Computed values

According to PET-OMAD-S (machine-learned potential), zinc-blende CdTe in F-43m has a polycrystalline longitudinal sound velocity of 3.183 km s⁻¹, a vt (polycrystal) of 1.528 km s⁻¹ and a Debye temperature from elastic wave velocities of 157.5 K. Measurements on it find a longitudinal speed of sound of 3.35 km/s (zincblende), a transverse speed of sound of 1.7 km/s (zincblende, 300 K) and a Debye temperature of 162 K.
According to DFT-r2SCAN, rock-salt ZnO in Fm-3m has a polycrystalline longitudinal sound velocity of 6.486 km s⁻¹, a vt (polycrystal) of 3.276 km s⁻¹ and a Debye temperature from elastic wave velocities of 512.4 K. In the lab, ZnO (P63mc) shows a longitudinal speed of sound of 6.4 km/s (300 K). In the lab, ZnO (zincite, P63mc) shows a transverse speed of sound of 2.95 km/s and a Debye temperature of 410 K (polycrystal, 298 K, from elastic constants, 99% dense).
At the PET-MAD-S 1.6 (machine-learned potential) level, L12 YIn3 shows a polycrystalline longitudinal sound velocity of 3.486 km s⁻¹, a vt (polycrystal) of 1.911 km s⁻¹ and a Debye temperature from elastic wave velocities of 218.3 K.
At the PET-OMat-S (machine-learned potential) level, alpha-tin in No. 227 shows a polycrystalline longitudinal sound velocity of 3.271 km s⁻¹, a vt (polycrystal) of 1.812 km s⁻¹ and a Debye temperature from elastic wave velocities of 180.6 K. Experiment gives it a Debye temperature of 210 K (gray, calorimetric, low-temperature limit). Experiment gives Sn (I41/amd) a longitudinal speed of sound of 3.32 km/s (298 K) and a transverse speed of sound of 1594 m/s, or 1.594 km/s (293 K).
According to PET-MAD-S 1.6 (machine-learned potential), Ga6Sb4AsP in No. 8 has a polycrystalline longitudinal sound velocity of 4.357 km s⁻¹, a vt (polycrystal) of 2.555 km s⁻¹ and a Debye temperature from elastic wave velocities of 283.8 K.
According to PET-OMAD-S (machine-learned potential), cubic barium zirconate has a polycrystalline longitudinal sound velocity of 6.635 km s⁻¹, a vt (polycrystal) of 3.842 km s⁻¹ and a Debye temperature from elastic wave velocities of 519.0 K. Experiment gives it a Debye temperature of 544 K (from elastic constants, ultrasonic pulse echo).
According to GFN1-xTB (tight binding), diamond cubic silicon in No. 227 has a polycrystalline longitudinal sound velocity of 8.315 km s⁻¹, a vt (polycrystal) of 4.707 km s⁻¹ and a Debye temperature from elastic wave velocities of 556.3 K. When it is measured, the longitudinal speed of sound is 8.98 km/s (cubic, 0 K), the transverse speed of sound is 5.3 km/s (cubic) and the Debye temperature is 640 K (diamond, 300 K).
At the SevenNet-l3i5 (machine-learned potential) level, In4Ga4As6SbP in Pm shows a polycrystalline longitudinal sound velocity of 4.019 km s⁻¹, a vt (polycrystal) of 2.188 km s⁻¹ and a Debye temperature from elastic wave velocities of 242.0 K.
At the DFT-PBE level, zinc-blende aluminum nitride shows a polycrystalline longitudinal sound velocity of 10.54 km s⁻¹, a vt (polycrystal) of 6.145 km s⁻¹ and a Debye temperature from elastic wave velocities of 922.3 K. In the lab, AlN (P63mc) shows a longitudinal speed of sound of 10.4 km/s. In the lab, AlN (wurtzite, P63mc) shows a transverse speed of sound of 6333 m/s, or 6.333 km/s and a Debye temperature of 680 °C.
At the PET-OMat-S (machine-learned potential) level, cubic perovskite calcium titanate shows a polycrystalline longitudinal sound velocity of 8.957 km s⁻¹, a vt (polycrystal) of 5.133 km s⁻¹ and a Debye temperature from elastic wave velocities of 746.6 K. Experimentally, CaTiO3 (Pnma) has a Debye temperature of 750 K (calorimetric, from low-temperature heat capacity). Experimentally, CaTiO3 (orthorhombic, Pnma) has a transverse speed of sound of 5.07 km/s (polycrystal). Experimentally, CaTiO3 (perovskite, Pnma) has a longitudinal speed of sound of 8.84 km/s (isotropic aggregate).
At the PET-OMat-S (machine-learned potential) level, ScAuGe in No. 216 shows a polycrystalline longitudinal sound velocity of 4.226 km s⁻¹, a vt (polycrystal) of 2.063 km s⁻¹ and a Debye temperature from elastic wave velocities of 251.1 K.
According to GFN1-xTB (tight binding), AlGa5P2As4 in No. 1 has a polycrystalline longitudinal sound velocity of 4.671 km s⁻¹, a vt (polycrystal) of 2.604 km s⁻¹ and a Debye temperature from elastic wave velocities of 303.1 K.
According to DFT-PBE, antiperovskite Sr3PbO (remark: doubtful) has a polycrystalline longitudinal sound velocity of 3.870 km s⁻¹, a vt (polycrystal) of 2.404 km s⁻¹ and a Debye temperature from elastic wave velocities of 258.9 K.
At the DFT-PBEsol level, cubic strontium titanate shows a polycrystalline longitudinal sound velocity of 8.145 km s⁻¹, a vt (polycrystal) of 4.772 km s⁻¹ and a Debye temperature from elastic wave velocities of 691.9 K. Experiment gives SrTiO3 (Pm-3m) a longitudinal speed of sound of 8.03 km/s (perovskite structure, polycrystal), a transverse speed of sound of 4.778 km/s (perovskite, cubic, 298 K, Hill average of single-crystal constants, ultrasonic pulse) and a Debye temperature of 515 K (from heat capacity below 9 K, on a single crystal).
At the DFT-PBEsol level, rock-salt yttrium nitride shows a polycrystalline longitudinal sound velocity of 7.596 km s⁻¹, a vt (polycrystal) of 4.668 km s⁻¹ and a Debye temperature from elastic wave velocities of 630.8 K.